First-principles data

formula  space group  case  functional  remark  result  expt.
Zn5SSe3Te  Imm2  -  r²SCAN+rVV10  -  effective mass of electrons 0.14 m₀  -
ordered SrTi$_{0.5}$Hf$_{0.5}$O$_3$  Amm2  -2% biaxial strain parallel to (001)  DFT (PBE)  -  V/N 13.1 Å^3/atom  -
SnZrSe$_4$  Cmmm  at 4.5 GPa  DFT (r2SCAN)  -  V/N 25.5 Å^3/atom  -
Au2Ag7Sn3  Amm2  +2.4% shear strain between [010] and [100]  DFT (r2SCAN)  -  elastic strain energy -0.113 meV/atom; shear stress σ$_s$ -0.164 GPa  -
PtCo$_2$Fe  Cm  under uniaxial strain of +1.5% in the [001] direction  SevenNet-l3i5 (machine-learned potential)  -  elastic strain energy 2.338 meV/atom; stress along the uniaxial loading direction (positive for tension) 3.998 GPa  -
wurtzite indium phosphide  -  -  PET-MAD-S 1.6 (machine-learned potential)  -  V/N 25.7 Å^3/atom  InP (F-43m): volume = 25.41 Å³/atom (diffraction)
IGZO (InGaZnO$_4$)  R3m  -4.5% [0001] uniaxial strain, lateral dimensions fixed  DFT (LDA)  doubtful  elastic strain energy 21.52 meV/atom  -
TaW6Mo  R-3m  -  DFT (PBEsol)  -  E$_f$ -0.05 eV/atom  -
zinc-blende CuCl  F-43m  -  GFN1-xTB (tight binding)  -  V/N 20.9 Å^3/atom  volume = 19.90 Å³/atom (diffraction)
huebnerite manganese tungstate  -  in the ferromagnetic phase  TPSS  -  magnetic moment 0.83 μB per atom  -
CdSnCaO$_3$  P4mm  -  hybrid DFT (HSE06)  -  calculated lowest direct band-gap energy E$_{dir}$ 1.929 eV  -
gallium telluride (GaTe)  P6$_3$/mmc  -  DFT (r2SCAN)  doubtful: it includes the strain energy of another functional's geometry  E$_f$ -0.19 eV/atom  GaTe (C2/m): formation enthalpy = -78 kJ/mol (298 K, calorimetry)